Calculated properties

AlHf4N3 (#194)
functional: PET-OMat-S (machine-learned potential)
remark: without LO-TO splitting
top optical phonon: 538 cm⁻¹

ZnHgI4 (P-4m2), -1.2% biaxial strain in the (001) plane
functional: PBE+D3(BJ)
remark: without LO-TO splitting
top optical phonon: 201 cm⁻¹

PbMg (#51)
functional: DFT-PBEsol
remark: without LO-TO splitting
top optical phonon: 168 cm⁻¹

Ru2NbTi (#225), at 5 GPa
functional: DFT (r2SCAN)
remark: without LO-TO splitting
top optical phonon: 225 cm⁻¹

1T-titanium diselenide, at 3 GPa
functional: GFN1-xTB (tight binding)
remark: doubtful: it relaxed to a cell whose proportions differ from the given one's by over 8%; without LO-TO splitting
top optical phonon: 268 cm⁻¹

ZrAl2CaO6 (#155)
functional: MACE-MPA-0 (machine-learned potential)
remark: without LO-TO splitting
top optical phonon: 767 cm⁻¹

Sn3CdTe4 (#215)
functional: SevenNet-l3i5 (machine-learned potential)
remark: without LO-TO splitting
top optical phonon: 119 cm⁻¹

Nb3Zr3CN5 (#8)
functional: PET-OMAD-S (machine-learned potential)
remark: without LO-TO splitting
top optical phonon: 695 cm⁻¹

Sn2Ga3Au3 (#25)
functional: PET-OMAD-S (machine-learned potential)
remark: without LO-TO splitting
top optical phonon: 212 cm⁻¹

Pb2SSe (#166), +3% shear strain between [1-100] and [0001]
functional: RPBE
remark: without LO-TO splitting
top optical phonon: 186 cm⁻¹

CuAu-type GaInP2, +1.5% uniaxial strain along [110], other dimensions held
functional: DFT-PBEsol
remark: without LO-TO splitting
top optical phonon: 330 cm⁻¹
lab value: unstrained GaInP2 (alloy, F-43m): highest zone-centre phonon = 372 cm⁻¹ (infrared transmission)

HfAl2SrO6 (#164)
functional: MACE-MPA-0 (machine-learned potential)
remark: without LO-TO splitting
top optical phonon: 927 cm⁻¹

Si (C2/m), -0.8% biaxial strain in the (001) plane
functional: DFT-PBE
remark: without LO-TO splitting
top optical phonon: 529 cm⁻¹
lab value: unstrained Si (Fd-3m): highest zone-centre phonon = 521 cm⁻¹ (at room temperature, by Raman spectroscopy)

MoSTe (#160), -3% biaxial strain in the (0001) plane
functional: DFT (LDA)
remark: without LO-TO splitting
top optical phonon: 434 cm⁻¹

CdAu (#221), on the lattice of AuZn
functional: DFT-PBEsol
remark: without LO-TO splitting
top optical phonon: 195 cm⁻¹

Sn3Zn3Pt10 (#38)
functional: SevenNet-0 (machine-learned potential)
remark: without LO-TO splitting
top optical phonon: 177 cm⁻¹